{"compound": "MgMnOSe", "space_group": "Pm", "method": "DFT-PBE", "average nearest-neighbor distance at the 6-coordinate Se site [Å]": 2.669}
{"compound": "scandium aluminate", "space_group": "C2/m", "method": "DFT-PBEsol", "calculated energy band gap [eV]": 4.16}
{"compound": "Zn₂CuNi", "space_group": "Pmmm", "system": "+2.4% biaxial strain in the (010) plane", "method": "DFT-PBE", "min. optical phonon freq. at Γ (imag. as negative) [1/cm]": 136.2}
{"compound": "Al₂EuSi₂", "space_group": "P3̄m1", "method": "DFT-PBE", "net magnetic moment μ [μB/atom]": 1.37, "measured": "saturation moment per atom 1.4 μB (single crystal, in a saturating field, 2 K, SQUID magnetisation)"}
{"compound": "FeCrBr₆", "system": "nanosheet", "method": "DFT-PBEsol", "remark": "not the ground state", "net magnetic moment μ [μB/atom]": 1.00}
{"compound": "Sn₄SiGe₃", "space_group": "Cm", "system": "-3% biaxial strain in the (001) plane", "method": "DFT-PBEsol", "electronic density of states near the Fermi level (within about 0.2 eV) [states/eV per atom]": 0.123, "E_strain [meV/atom]": 17.18, "mean in-plane stress (negative in compression) [GPa]": -3.229}
{"compound": "AgCuS", "space_group": "Pnma", "system": "+0.5% uniaxial strain along [010]", "method": "WC", "calculated energy band gap [eV]": 0.65, "measured": "unstrained AgCuS (room-temperature orthorhombic (beta), Cmc21): band gap 0.9 eV (optical diffuse reflectance)"}
{"compound": "Sb2Te2S", "space_group": "R3m", "method": "DFT (LDA)", "remark": "doubtful: it includes the strain energy of another functional's geometry", "formation energy per atom [eV/atom]": -0.16}